Simulation summary

strontium indate (Pnma) (uniaxial strain ε = +1.2% along [001]) was studied in DD-r2SCANH, where its computed direct band gap equals 4.542 eV. Measurements on unstrained SrIn2O4 (orthorhombic, Pnma) find a band gap of 3.67 eV (powder, diffuse reflectance).
Within Hartree-Fock, VLiF6 (C2/m) ([001] axis strained by +2.4%, remaining dimensions unchanged) is found to have a computed direct band gap of 14.89 eV.
Mg2SrPAs (P3m1) (at the lattice parameters of CaMg2PAs) was studied in M08-HX, where its computed direct band gap equals 4.973 eV.
Within HSE, TiGeO4 (I-4m2) is found to have a computed direct band gap of 4.284 eV.
Within TM, K2NiF4-type C2S is found to have a computed direct band gap of 5.088 eV.
MgCdSi2As4 (I-4) was studied in HSE, where its computed direct band gap equals 1.902 eV.
Within r2SCAN0, MgCd3HgTe5 (R3m) is found to have a computed direct band gap of 1.938 eV.
ordered AlP0.5As0.5 (P-4m2) ([001] axis strained by +2.4%, remaining dimensions unchanged) was studied in r2SCANh, where its computed direct band gap equals 2.357 eV.
ordered Cd0.5Zn0.5GeSb2 (I-4) was studied in HISS, where its computed direct band gap equals 0.638 eV and its hole effective mass mh* harmonically averaged over directions equals 0.088 m0.
ordered AuGa0.5Al0.5Se2 (I-42m) was studied in PBE0+SOC, where its computed direct band gap equals 0.985 eV.
AuAlTe2 (I-42d) was studied in revM06, where its computed direct band gap equals 2.712 eV.
kesterite CZTSe (uniaxial strain ε = -2% along [001]) was studied in HSE, where its computed direct band gap equals 0.749 eV. Experimentally, unstrained Cu2ZnSnSe4 (tetragonal (kesterite or stannite), I-4) has a band gap of 0.93 eV (300 K, spectroscopic ellipsometry).
Within TASK, cadmium diarsenide (I4_122) (uniaxial strain ε = -0.8% along [110]) is found to have a computed direct band gap of 1.765 eV.
Within HSE, BeZn4SeTe4 (Imm2) (+0.5% biaxial strain in the (100) plane) is found to have a computed direct band gap of 2.341 eV.
Within HSE, PNO (I2_12_12_1) (under biaxial strain of +2% in the (010) plane, other dimensions fixed) is found to have a computed direct band gap of 6.984 eV, an E_strain of 5.648 meV/atom and a half-trace of the in-plane stress tensor (compression negative) of 3.839 GPa.
zinc telluride (shear strain of +1.5% between the [110] and [001] directions) was studied in HSE, where its computed direct band gap equals 2.183 eV. Measurements on unstrained ZnTe (sphalerite, F-43m) find a band gap of 2.25 eV (at Γ).
SbNTe (P2_1/c) was studied in HSE06+D3(BJ), where its computed direct band gap equals 1.217 eV, its hole effective mass mh* harmonically averaged over directions equals 0.255 m0, its isotropic shear modulus μ (Hill approximation) equals 5.46 GPa, its E_Hill equals 13.59 GPa and its polycrystalline Poisson's ratio ν (Hill average) equals 0.244.
Within HSE, MgPb4S3Se2 (I4mm) is found to have a computed direct band gap of 1.228 eV.
Within HISS, AuSH (P-1) is found to have a computed direct band gap of 2.420 eV.
ordered Cs0.5Rb0.5AlS2 (C2) (uniaxial strain ε = -1% along [010]) was studied in r²SCAN, where its computed direct band gap equals 3.981 eV.
Within HSE, ordered Sc0.5In0.5N (R-3m) (at p = 6 GPa) is found to have a computed direct band gap of 3.913 eV.
Within HSE, Mg2CdZn3Te6 (P3m1) is found to have a computed direct band gap of 2.077 eV.
Li5PS (P4/mmm) was studied in SOGGA, where its computed direct band gap equals 1.940 eV.
Within DSH, tantala (Cmmm) (shear strain of +3% between the [001] and [100] directions) is found to have a computed direct band gap of 5.196 eV. As measured, unstrained Ta2O5 (Amm2) has a band gap of 4.0 eV (powder, diffuse reflectance).
fergusonite lanthanum niobate was studied in M11, where its computed direct band gap equals 11.06 eV. Experimentally, it has a band gap of 4.35 eV (monoclinic fergusonite, powder, UV-vis diffuse reflectance).
Within vdW-DF2, Sn3SbO4F3 (R3) is found to have a computed direct band gap of 2.660 eV.
IrLaH6 (R-3m) (under biaxial strain of +2.4% in the (11-20) plane, other dimensions fixed) was studied in r2SCAN+D3(BJ), where its computed direct band gap equals 3.299 eV.
Within HSE, lithium aluminum oxide (I-42d) is found to have a computed direct band gap of 7.148 eV.
Within HSE, ScGeSbTe4 (R3m) ((0001) biaxial strain, ε = +3%) is found to have a computed direct band gap of 0.477 eV.
Within GGA-PBEsol, ZnCsSb (P6_3/mmc) is found to have a computed direct band gap of 0.488 eV.
Ag2TeI6 (R-3) was studied in HSE06+D3, where its computed direct band gap equals 2.338 eV.
Within DD-r2SCANH, SnSc2Si3O11 (P1) (at the lattice parameters of Al2SnSi3O11) is found to have a computed direct band gap of 7.410 eV.